In experiments on MgGeN2 (Pna21), the band gap is 4.28 eV (film, optical transmittance).
Q: What does HISS give for Ru substituting for Ge in orthorhombic MgGeN2 (Pna21) (1 in 8)?
A: The calculated max. energy gap near E$_{F}$ is 3.118 eV and the calculated highest occupied to lowest unoccupied eigenvalue gap is 3.118 eV.

Q: What does SCAN0 give for sulfur on the oxygen site (S$_{\mathrm{O}}$) (site 2 of 3) in SrTa$_{4}$O$_{11}$ (P6$_{3}$22) (1 in 22)?
A: The calculated max. energy gap near E$_{F}$ is 4.834 eV and the calculated highest occupied to lowest unoccupied eigenvalue gap is 4.834 eV.

Task: estimate the DD-RSH-CAM result for Ca$_{6}$Sn$_{2}$O (Fm$\bar{3}$m).
Answer: calculated max. energy gap near E$_{F}$ 0.584 eV and calculated highest occupied to lowest unoccupied eigenvalue gap 0.584 eV

Task: estimate the DD-PBE0 result for a neutral sulfur vacancy (V$_{\mathrm{S}}$) in BaMgS$_{2}$O$_{8}$ (R$\bar{3}$) (48-atom cell) (remark: doubtful).
Answer: calculated max. energy gap near E$_{F}$ 5.258 eV

Q: What does r²SCAN+D3(BJ) give for a neutral tellurium vacancy (V$_{\mathrm{Te}}$) (7-fold site) in K$_{3}$SiTe$_{3}$ (C2/m) (28-atom cell)?
A: The calculated max. energy gap near E$_{F}$ is 1.797 eV and the calculated highest occupied to lowest unoccupied eigenvalue gap is 1.797 eV.

Experiment gives undoped Sr2TiO4 (I4/mmm) a band gap of 3.5 eV (powder, UV-Vis against BaSO4).
Q: What does r²SCAN+D3(BJ) give for sodium on the strontium site (Na$_{\mathrm{Sr}}$) in Ruddlesden-Popper Sr$_{2}$TiO$_{4}$ (1 in 10)?
A: The calculated max. energy gap near E$_{F}$ is 2.421 eV and the calculated highest occupied to lowest unoccupied eigenvalue gap is 0.000 eV.

Q: What does RS-DDH give for nitrogen on the oxygen site (N$_{\mathrm{O}}$) (site 3 of 4) in tetragonal Gd$_{2}$Mo$_{3}$O$_{12}$ (1 in 24) (remark: doubtful)?
A: The calculated max. energy gap near E$_{F}$ is 3.149 eV.

Experiment gives undoped LaNbO4 (monoclinic fergusonite, C2/c) a band gap of 4.35 eV (powder, UV-vis diffuse reflectance).
Task: estimate the DD-PBE0 result for lead on the niobium site (Pb$_{\mathrm{Nb}}$) in monoclinic LaNbO$_{4}$ (1 in 4).
Answer: calculated max. energy gap near E$_{F}$ 3.393 eV, calculated highest occupied to lowest unoccupied eigenvalue gap 0.680 eV, net spin magnetization integrated over the cell 1 μ_B and largest single-site spin moment (m$_{max}$) 0.293 μ_B

Task: estimate the HSE06 hybrid DFT result for arsenic on the sulfur site (As$_{\mathrm{S}}$) (site 1 of 5) in Cd$_{5}$ZnS$_{5}$Se (Cm) (6.67% As).
Answer: calculated max. energy gap near E$_{F}$ 1.076 eV, calculated highest occupied to lowest unoccupied eigenvalue gap 0.414 eV, net spin magnetization integrated over the cell 1 μ_B and largest single-site spin moment (m$_{max}$) 0.316 μ_B

Task: estimate the HSE06 hybrid DFT result for V$_{2}$OF$_{4}$ (P$\bar{1}$).
Answer: calculated max. energy gap near E$_{F}$ 2.743 eV and calculated highest occupied to lowest unoccupied eigenvalue gap 2.743 eV

In experiments on undoped ZnSnO3 (R-3), the optical gap is 3.7 eV (at an unstated temperature, by optical absorption).
Task: estimate the PBEsol+U result for cobalt on the zinc site (Co$_{\mathrm{Zn}}$) in ilmenite-type ZnSnO$_{3}$ (1 in 8) (remark: doubtful).
Answer: calculated max. energy gap near E$_{F}$ 1.213 eV

Task: estimate the vdW-DF-C09 result for iodine on the tellurium site (I$_{\mathrm{Te}}$) (site 3 of 5) in W$_{4}$Se$_{3}$Te$_{5}$ (P3m1) (1 in 15).
Answer: calculated max. energy gap near E$_{F}$ 0.320 eV and calculated highest occupied to lowest unoccupied eigenvalue gap 0.000 eV

Q: What does sX-LDA give for MgSn2O3 (Pmmn)?
A: The calculated max. energy gap near E$_{F}$ is 1.150 eV and the calculated highest occupied to lowest unoccupied eigenvalue gap is 1.150 eV.

Task: estimate the HSE06 hybrid DFT result for Be$_{3}$CdZn$_{3}$S$_{7}$ (R3m).
Answer: calculated max. energy gap near E$_{F}$ 2.976 eV and calculated highest occupied to lowest unoccupied eigenvalue gap 2.976 eV

Task: estimate the CAM-B3LYP result for phosphorus on the oxygen site (P$_{\mathrm{O}}$) in Na$_{3}$WO$_{4}$Cl (P4/nmm) (1 in 16) (remark: doubtful).
Answer: calculated max. energy gap near E$_{F}$ 4.576 eV

Task: estimate the optPBE-vdW result for gallium on the zinc site (Ga$_{\mathrm{Zn}}$) (site 1 of 5) in MgZn$_{5}$SeTe$_{5}$ (P1) (1 in 10).
Answer: calculated max. energy gap near E$_{F}$ 0.675 eV and calculated highest occupied to lowest unoccupied eigenvalue gap 0.000 eV

Q: What does DFT-LDA give for RbMnI3 (P-1)?
A: The calculated max. energy gap near E$_{F}$ is 1.920 eV and the calculated highest occupied to lowest unoccupied eigenvalue gap is 1.920 eV.

Q: What does HSE06 hybrid DFT give for a neutral selenium vacancy (V$_{\mathrm{Se}}$) (3-fold site) in a sheet of Bi$_{2}$SSe$_{2}$ (35-atom cell)?
A: The calculated max. energy gap near E$_{F}$ is 0.936 eV and the calculated highest occupied to lowest unoccupied eigenvalue gap is 0.936 eV.

Task: estimate the PBE0 result for In3Ga3As2Sb4 (P3m1) (remark: doubtful).
Answer: calculated max. energy gap near E$_{F}$ 0.819 eV and calculated highest occupied to lowest unoccupied eigenvalue gap 0.819 eV

Task: estimate the HSE06 hybrid DFT result for neutral interstitial oxygen (O$_{\mathrm{i}}$) in cobalt yellow (K$_{3}$CoN$_{6}$O$_{12}$) (44-atom cell).
Answer: calculated max. energy gap near E$_{F}$ 4.236 eV and calculated highest occupied to lowest unoccupied eigenvalue gap 4.236 eV

When undoped AgAlS2 (chalcopyrite, I-42d) is measured, the band gap is 3.13 eV.
Task: estimate the r²SCAN+D4 result for a neutral silver vacancy (V$_{\mathrm{Ag}}$) in chalcopyrite AgAlS$_{2}$ (40-atom cell).
Answer: calculated max. energy gap near E$_{F}$ 2.695 eV and calculated highest occupied to lowest unoccupied eigenvalue gap 0.000 eV

Q: What does DFT (PBEsol) give for PbGeP$_{2}$O$_{8}$ (C2/c)?
A: The calculated max. energy gap near E$_{F}$ is 4.042 eV and the calculated highest occupied to lowest unoccupied eigenvalue gap is 4.042 eV.

Q: What does r²SCAN+D3(BJ) give for strontium on the magnesium site (Sr$_{\mathrm{Mg}}$) (4-fold site) in majindeite (Mg$_{2}$Mo$_{3}$O$_{8}$) (1 in 4) (remark: doubtful: this method may have relaxed the cell to another structure than the given one)?
A: The calculated max. energy gap near E$_{F}$ is 0.805 eV and the calculated highest occupied to lowest unoccupied eigenvalue gap is 0.805 eV.

Task: estimate the HISS result for a neutral lithium vacancy (V$_{\mathrm{Li}}$) in Rb$_{2}$LiRhH$_{6}$ (P$\bar{3}$m1) (60-atom cell).
Answer: calculated max. energy gap near E$_{F}$ 3.073 eV, calculated highest occupied to lowest unoccupied eigenvalue gap 0.846 eV, net spin magnetization integrated over the cell 1 μ_B and largest single-site spin moment (m$_{max}$) 0.150 μ_B

Q: What does HSE06 hybrid DFT give for a neutral H interstitial in LaPbSbO6 (P312) (27-atom cell)?
A: The calculated max. energy gap near E$_{F}$ is 1.899 eV, the calculated highest occupied to lowest unoccupied eigenvalue gap is 0.775 eV, the net spin magnetization integrated over the cell is 1 μ_B and the largest single-site spin moment (m$_{max}$) is 0.212 μ_B.

Task: estimate the HISS result for neutral sulfur on the tellurium site (S$_{\mathrm{Te}}$) in a sheet of Bi$_{2}$STeI$_{2}$ (36-atom cell).
Answer: calculated max. energy gap near E$_{F}$ 2.218 eV and calculated highest occupied to lowest unoccupied eigenvalue gap 2.218 eV

When CuAlSe2 (I-42d) is measured, the band gap is 2.67 eV (direct).
Task: estimate the HSE06 hybrid DFT result for chalcopyrite CuAlSe$_{2}$ (I$\bar{4}$2d).
Answer: calculated max. energy gap near E$_{F}$ 2.302 eV and calculated highest occupied to lowest unoccupied eigenvalue gap 2.302 eV

Task: estimate the HSE06 hybrid DFT result for lead on the thallium site (Pb$_{\mathrm{Tl}}$) (next to 2 At and 4 Br) in Tl$_{4}$Br$_{3}$At (Cmmm) (1 in 16).
Answer: calculated max. energy gap near E$_{F}$ 2.292 eV and calculated highest occupied to lowest unoccupied eigenvalue gap 0.000 eV

Q: What does HSE06 hybrid DFT give for a zinc dopant on a boron site (next to 2 N) in B₅N₂P₂As (I4̄m2, no. 119) (substitution level 1/25)?
A: The calculated max. energy gap near E$_{F}$ is 0.527 eV and the calculated highest occupied to lowest unoccupied eigenvalue gap is 0.000 eV.

Q: What does r2SCAN meta-GGA give for Cd substituting for Mg in MgGa2Te4 (I-4) (1 in 5)?
A: The calculated max. energy gap near E$_{F}$ is 1.827 eV and the calculated highest occupied to lowest unoccupied eigenvalue gap is 1.827 eV.

Q: What does r²SCAN0 give for neutral tin on the zirconium site (Sn$_{\mathrm{Zr}}$) in ZrRu$_{2}$Sn (P4/mmm) (32-atom cell)?
A: The calculated max. energy gap near E$_{F}$ is 0.661 eV and the calculated highest occupied to lowest unoccupied eigenvalue gap is 0.661 eV.

Experiment gives AgInSe2 (I-42d) a band gap of 1.2 eV (powder, optical band gap).
Task: estimate the HSE03 result for chalcopyrite AgInSe2 (I-42d).
Answer: calculated max. energy gap near E$_{F}$ 0.754 eV and calculated highest occupied to lowest unoccupied eigenvalue gap 0.754 eV